Simulation summary

Task: estimate the revPBE result for NiPt$_2$Co [No. 47] (+1.5% biaxial strain in the (100) plane).
Answer: DOS near E$_F$ (about ±0.2 eV) 1.125 states/eV per atom, mean carrier speed at the Fermi energy 3.219 10⁵ m/s, near-E$_F$ spin polarization -58.39 % and largest local magnetic moment (spin contribution) 1.954 Bohr magnetons

Q: What does PBE+U give for In$_2$NiO$_4$ [No. 5]?
A: The enthalpy of formation is -1.67 eV atom⁻¹.

Q: What does GGA-PBE give for Ni$_3$Pt$_3$FeMn [No. 115] (+3% biaxial strain in the (001) plane)?
A: The DOS near E$_F$ (about ±0.2 eV) is 0.673 states/eV per atom, the near-E$_F$ spin polarization is -28.62 %, the largest local magnetic moment (spin contribution) is 3.722 Bohr magnetons, the strain energy is 16.84 meV per atom and the avg. in-plane stress (+ = tension) is 6.442 GPa.

Q: What does LAK give for tetradymite-type Sb2SeTe2 [R-3m] (-1.6% biaxial strain in the (0001) plane) (remark: doubtful: the gap is so narrow that the bands may be crossed or inverted)?
A: The calculated lowest direct bandgap is 0.092 eV.
Experiment gives unstrained Sb2SeTe2 (R-3m) a band gap of 0.34 eV (296 K, optical transmission).

Task: estimate the rSCAN result for PbSi4C4Sn [P3m1] (+1.6% biaxial strain in the (0001) plane).
Answer: DOS near E$_F$ (about ±0.2 eV) 0.163 states/eV per atom

Q: What does PBE0@PBE give for ordered Ta$_{1.5}$Nb$_{0.5}$O$_5$ [No. 38]?
A: The calculated bandgap is 5.30 eV.

Q: What does MACE-MPA-0 (machine-learned potential) give for Fe$_2$LaCaO$_6$ [No. 225]?
A: The Hill-averaged shear modulus G$_H$ is 83.45 GPa, the VRH-averaged elastic modulus E is 213.2 GPa, the C11 is 260.8 GPa, the C12 is 109.2 GPa, the C44 is 88.98 GPa and the Poisson's ratio (Hill) is 0.278.

Q: What does PET-MAD-S 1.6+D3(BJ) (machine-learned potential) give for zircon-type yttrium arsenate [No. 141] (+1.6% uniaxial strain along [100])?
A: The atomic volume is 13.1 Å3/atom.
In the lab, unstrained YAsO4 (I41/amd) shows a volume of 12.40 Å³/atom (diffraction).

Q: What does PBE+D3(BJ) give for MoTaS$_4$ [No. 187] (+3% biaxial strain in the (0001) plane)?
A: The DOS near E$_F$ (about ±0.2 eV) is 0.409 states/eV per atom, the strain energy is 25.44 meV per atom and the avg. in-plane stress (+ = tension) is 7.371 GPa.

Q: What does LDA give for LuScO2I2 [P4mm]?
A: The conduction-band effective mass is 2.45 m_e.

Task: estimate the PET-MAD-S 1.6 (machine-learned potential) result for CuPt-ordered In$_{0.5}$Ga$_{0.5}$Sb [No. 160] (-2.4% biaxial strain in the (0001) plane).
Answer: lowest optical-branch frequency at the BZ center (negative for an imaginary mode) 38.69 cm^-1

Q: What does GGA-PBEsol give for BiFeO$_3$ (bismuth ferrite) [No. 160]?
A: The cell length a is 5.424 Å, the unit cell dimension c is 6.871 Å, the theoretical density is 8.901 g/cm³ and the mean nearest-neighbor separation is 1.988 Å.
Experimentally, BiFeO3 (R3c) has a density of 8.4 g/cm³.